DFT results

Within PBEsol, KCuAgBiCl₆ (R3) is found to have a one-third of the trace of the high-frequency dielectric tensor of 3.599, a n_avg (long-wavelength limit, mean over directions) of 1.897 and a Δn (ne − no) of -0.317.

Within PET-OMat-S (machine-learned potential), Al3PSb2 (P3m1) (on the lattice of Ga3PSb2) (remark: without LO-TO splitting) is found to have a highest optical phonon frequency at Γ of 407 1/cm.

Within HSE06, magnesium germanium nitride (R3m) (remark: doubtful) is found to have a hole effective mass mh* harmonically averaged over directions of 0.714 m_e.

Within r2SCAN, ordered In₀.₂Al₀.₈P (R3m) is found to have a formation energy per atom of -0.7 eV atom⁻¹.

Within vdW-DF3-opt1, Ti3InSi2 (P4/mmm) (remark: doubtful: it includes the strain energy of another functional's geometry) is found to have a formation energy per atom of -0.4 eV atom⁻¹.

Within PBEsol, BaAl₂Te₄ (I422) is found to have a volume per atom of 34 Å3/atom. Experimentally, BaAl2Te4 (P4/nbm) has a volume of 34.77 Å³/atom (diffraction).

Within PBEsol+D3(BJ), mercuric oxide (R3m) (cell parameters taken from CdO) is found to have a theoretical E_gap of 0.0 eV. Experimentally, unstrained HgO (Pnma) has a band gap of 1.9 eV (powder).

Au3VSe4 (P-43m) was studied in PET-MAD-S 1.6 (machine-learned potential), where its volume per atom equals 26 Å3/atom.